{"formula": "GeS2", "sg": "Fdd2", "case": "(100) surface, 9.2 Å film", "xc": "HSE", "calculated energy band gap [eV]": 2.60, "measured": "bulk GeS2 (amorphous): optical gap = 3.07 eV"}
{"formula": "ZrMo3Hf2Ta2C4N4", "sg": "C2/m", "xc": "r²SCAN", "calculated energy band gap [eV]": 0.00}
{"formula": "AuAg2SiSe4(100)", "sg": "I-42m", "case": "11.5 Å slab", "xc": "HSE", "calculated energy band gap [eV]": 0.32}
{"formula": "La2Ni(110)", "sg": "C2/m", "case": "14.0 Å slab", "xc": "HSE", "calculated energy band gap [eV]": 0.00}
{"formula": "CoPdNi2(11-20)", "sg": "P-6m2", "case": "6.4 Å slab", "xc": "vdW-DF-C09", "calculated energy band gap [eV]": 0.00}
{"formula": "Hf2Ni4ZnGa", "case": "(10-10) film, approximately 10 Å thick, with Co on the outermost Ni sites", "xc": "HSE", "calculated energy band gap [eV]": 0.00}
{"formula": "C40 TiSi2", "sg": "P6222", "xc": "HSE", "calculated energy band gap [eV]": 0.00, "measured": "TiSi2 (Fddd): band gap = 0 eV (a metal, no gap)"}
{"formula": "SrIrCoB2", "sg": "I-4m2", "xc": "HSE12s", "calculated energy band gap [eV]": 0.00}
{"formula": "BaNiSi(001)", "sg": "Cmce", "case": "11.3 Å slab", "xc": "HSE", "calculated energy band gap [eV]": 0.00}
{"formula": "Y5PtAu4(110)", "sg": "P4/mmm", "case": "7.5 Å slab", "xc": "HSE", "calculated energy band gap [eV]": 0.00}
{"formula": "ordered Zr0.5Ti0.5Sb(100)", "sg": "P21", "case": "11.0 Å slab", "xc": "r²SCAN", "calculated energy band gap [eV]": 0.00}
{"formula": "Y2AgSe(110)", "sg": "Cmcm", "case": "3.9 Å slab", "xc": "HSEsol", "calculated energy band gap [eV]": 0.00}